* tetragonal ThPt2Ge2 (space group P4/nmm, #129), -1% biaxial strain in the (001) plane: r²SCAN+D3(BJ) V/N 18.7 Å^3/atom
* PtIr (space group R-3m): PBE V/N 15.0 Å^3/atom
* monoclinic HfVO4 (space group Pc, #7): PET-OMat-S (machine-learned potential) V/N 10.9 Å^3/atom
* Cu3Au-type TiZn3: LDA V/N 13.8 Å^3/atom [experiment: volume 15.20 Å³/atom (diffraction)]
* monoclinic Hf3Zr3Ge2O16 (space group C2, #5): MACE-MPA-0+D3(BJ) (machine-learned potential) V/N 11.0 Å^3/atom
* monoclinic MgCdZn6O8 (space group Cm, #8), -0.5% biaxial strain in the (001) plane: MACE-MPA-0 (machine-learned potential) V/N 12.8 Å^3/atom
* hexagonal-diamond germanium: AM05 V/N 23.2 Å^3/atom [experiment: Ge (Fd-3m): volume 22.64 Å³/atom (298 K, diffraction)]
* tetragonal zinc oxide (space group P4/nmm, #129): r²SCAN+rVV10 V/N 13.1 Å^3/atom [experiment: ZnO (P63mc): volume 11.90 Å³/atom (298 K, diffraction)]